Computed values

Pt5NiCu4 (space group No. 123) was studied in TASK, where its calculated Eg equals 0.00 eV.

MoRuSi (space group No. 62) was studied in r2SCAN, where its ρ_calc equals 8.943 g/cm³, its mean nearest-neighbor separation equals 2.443 angstrom, its a-axis length equals 6.239 angstrom, its b-axis length equals 3.762 angstrom, its length of lattice vector c equals 7.124 angstrom and its average distance from the Ru site to its 4 nearest neighbors equals 2.372 angstrom.

Within PBEsol+D3(BJ), PbZn7S7Se (space group No. 156) is found to have a hole eff. mass (directional harmonic avg.) of 0.552 mₑ.

Within r2SCAN, Ti4C3 (space group R-3m) is found to have a stiffness matrix element C33 of 351.9 GPa, a stiffness matrix element C44 of 35.78 GPa, a Poisson's ratio νH in the Hill approximation of 0.298, a polycrystalline longitudinal sound velocity of 7.985 km/s, a polycrystalline shear wave velocity of 4.284 km/s and a Debye temperature ΘD from the average sound velocity of 630.5 K.

ordered CuZnS0.5Se1.5 (space group No. 65) was studied in PET-MAD-S 1.6 (machine-learned potential), where its lowest optical phonon frequency at Γ (imaginary shown as negative) equals -146.8 cm^-1.

Experimentally, unstrained MnB (Cmcm) has a saturation moment per atom of 0.77 μB (10 K, vibrating-sample magnetometry). Within PBEsol, CrB-type MnB ((001) biaxial strain, ε = +2%) is found to have a magnetic moment of 0.85 μ_B/atom.

Within TASK, Ga6AlN6As (space group R3m) (at 2 GPa) is found to have a calculated Eg of 0.00 eV.

Within rVV10, C2N2O6S2 (space group No. 15) is found to have a lowest optical phonon frequency at Γ (imaginary shown as negative) of 48.86 cm^-1.